DFT results

Bi2AlS4Br [Pm] by HSE06 hybrid DFT => computed electronic band gap 2.62 eV
GeSiO4 [P3121] by an optimally tuned hybrid with spin-orbit coupling => computed electronic band gap 8.50 eV
Na2CdSnS4 [#82] by QSGW => computed electronic band gap 4.38 eV
ZnSnSbP [#9] by HSE06 hybrid DFT => computed electronic band gap 0.92 eV
SrTa4O11 [P6322] by r2SCAN+rVV10 => computed electronic band gap 4.07 eV
Lu6In5CrO18 [Cm] by r2SCANh => computed electronic band gap 2.21 eV
YCu2 [#74] by r2SCAN meta-GGA => computed electronic band gap 0.00 eV; vs experiment: band gap = 0 eV (a metal, no gap)
SnGeSe2 [#26] by DD-r2SCANH with spin-orbit coupling => computed electronic band gap 1.15 eV
Bi2InSe4 [#166] by r2SCAN+rVV10 => computed electronic band gap 0.00 eV
wurtz-stannite Li2CdGeO4 by HSE06 hybrid DFT => computed electronic band gap 4.18 eV
arsenopyrite-type RuSbS by HSE06 hybrid DFT => computed electronic band gap 1.54 eV
MgSb4O8 [P1] by r2SCAN meta-GGA => computed electronic band gap 2.92 eV